Calculated properties

Crystal; Space group; Case; Theory; Remark; Volume [Å³ per atom]; expt.
tetragonal CoNiAl2; P4/mmm; -; MEAM (force field); doubtful: it relaxed to a cell whose proportions differ from the given one's by over 8%; 11.8; -
hexagonal Sc6BSnSi; P-6; -; revPBE; -; 20.6; -
β-Zr2N2S; -; at 3 GPa; PET-MAD-S 1.6+D3(BJ) (machine-learned potential); -; 14.2; Zr2N2S (P63/mmc) at ambient pressure: volume 14.47 Å³/atom (diffraction)
rhombohedral Li8PbO6; R-3; -; PBE; -; 9.7; volume 9.24 Å³/atom (diffraction)
scheelite-type BaWO4; I41/a; -; PBEsol; -; 16.4; -
tetragonal In3O4Br; P4/mmm; at 8 GPa; PBEsol; -; 14.1; -
wurtzite AlN; P63mc; -; PW91; -; 10.7; volume 10.43 Å³/atom (diffraction)
hexagonal ScZn3; P6_3/mmc; -; PBEsol; -; 15.7; -
L12 ScAl3; -; -; LDA; -; 16.4; -
orthorhombic B3NAs2; Imm2; -; r2SCAN; -; 10.8; -
HfAuGa; P-6m2; -; vdW-DF-C09; -; 17.6; -
zinc-blende GaP; F-43m; -1.2% biaxial strain in the (001) plane; MACE-MPA-0 (machine-learned potential); -; 20.6; unstrained GaP (F-43m): volume 20.24 Å³/atom (diffraction)
orthorhombic KHg2; Imma; -1.2% uniaxial strain parallel to [100]; PBE; -; 34.4; unstrained KHg2 (Imma): volume 30.55 Å³/atom (diffraction)
HfZrSi2O8; Amm2; at 3 GPa; PBE+D3(BJ); -; 10.5; -
RuCo3Si8; R-3m; -; PET-OMat-S (machine-learned potential); -; 13.4; -
cubic Ba2AlTaO6; Fm-3m; starting from the R-3 structure; LDA; -; 12.3; -
LiFeP; P4/nmm; +1.5% uniaxial strain along [110]; PBEsol; -; 13.2; -
hexagonal ScAl3C3; P6_3/mmc; -1% uniaxial strain parallel to [0001]; CHGNet 0.3.0 (machine-learned potential); -; 11.7; unstrained ScAl3C3 (P63/mmc): volume 11.68 Å³/atom (diffraction)
SrTaP2Cl; Ima2; +3.6% biaxial strain in the (001) plane; PBEsol; -; 23.2; -
W3MoO12; P4; -1.5% biaxial strain in the (001) plane; PET-OMAD-S (machine-learned potential); -; 13.3; -
trigonal In2GaP3; P3m1; -; GFN1-xTB (tight binding); -; 24.9; -
tetragonal Ti2Mn2CdGe7; I-4m2; -; PBE; -; 16.6; -
tetragonal ordered CoGe0.5Si0.5; P4/mmm; at 8 GPa; SevenNet-l3i5 (machine-learned potential); -; 11.2; -
CuAu-ordered GaP0.5As0.5; -; -; PBE; -; 22.4; -